DFT results

Within GGA-PBEsol, NiAuIn (Imma) is found to have a resistivity ρ at 300 K of 33 uOhm cm.

MgTiF6 (R-3) was studied in HSE, where its formation energy per atom equals -3.7 eV/atom.

Within r²SCAN, monoclinic AuYSO (Cm) (remark: doubtful: the cell and its end members may not have kept one structure) is found to have a ΔE_mix vs. R-3m YAuO2 and R-3m YAuS2 of 35.18 meV atom⁻¹.

Within r²SCAN, trigonal Co2CdO3 (P3m1) (remark: not the ground state) is found to have a formation energy per atom of -1.1 eV/atom.

Within LDA, Bi3FeO (Pm-3m) (remark: not the ground state) is found to have a computed band gap of 0.0 eV.

trigonal Ca2MgF6 (P-31m) was studied in PET-MAD-S 1.6+D3(BJ) (machine-learned potential), where its Voigt–Reuss–Hill shear modulus equals 36.27 GPa, its Hill-averaged Young's modulus equals 94.77 GPa, its C11 equals 144.6 GPa, its C12 equals 67.96 GPa, its C13 equals 63.64 GPa and its C33 equals 85.81 GPa.

Within RS-DDH, CaCu2SiS4 (I-42m) (+1.6% uniaxial strain along [100], other dimensions held) is found to have a computed band gap of 3.1 eV.

AuAg3 (I4/mmm) was studied in vdW-DF3-opt2, where its computed band gap equals 0.0 eV.

Within vdW-DF2, monoclinic SnHf2SSe5 (Cm) (ε = +3% along [010], all other strain components zero) is found to have a lowest Γ-point phonon frequency excluding acoustic modes (imaginary reported as negative) of 33.65 cm-1.

Within LDA, Ga5P2Sb3 (R3m) (remark: doubtful: it includes the strain energy of another functional's geometry) is found to have a formation energy per atom of -0.2 eV/atom.

Within PET-OMAD-S (machine-learned potential), Ti2Ta3WC3 (P3m1) is found to have a volume per atom of 13 Å3/atom.

tetragonal Cu2MgGeTe4 (I-42m) (in the unit cell of MgCu2SiTe4) was studied in TPSSh (remark: doubtful), where its computed lowest direct bandgap equals 0.819 eV.

tetragonal In2CuAgS4 (I-4) (at a pressure of 4 GPa) was studied in GGA-PBEsol, where its volume per atom equals 21 Å3/atom.

SnSi3Ge4 (P3m1) was studied in HSE (remark: without LO-TO splitting), where its highest phonon wavenumber at q = 0 (without LO–TO splitting) equals 466 cm-1.

Within r²SCAN, VS (Pnma) (-1% biaxial strain in the (001) plane) is found to have a volume per atom of 13 Å3/atom. In the lab, unstrained VS (Pnma) shows a volume of 14.11 Å³/atom (diffraction).

orthorhombic AgAu (Pmmn) was studied in HSE, where its DOS within ~0.2 eV of EF equals 0.217 states/eV per atom and its Fermi-surface average of vF equals 12.69 10⁵ m/s.